* UPdAs [C2/m], pH: 7: a Pourbaix diagram (r2SCAN, with tabulated energies of ions and oxides) energy above the Pourbaix hull at pH = 7 and E = 0 V 1.26 eV per atom, fraction of atoms, not counting oxygen and hydrogen, that pass into solution or the gas phase at pH 7 and a potential of 0 V 0.0 %, Pilling–Bedworth ratio for the O-containing solids formed at pH 7 and 0 V 0.7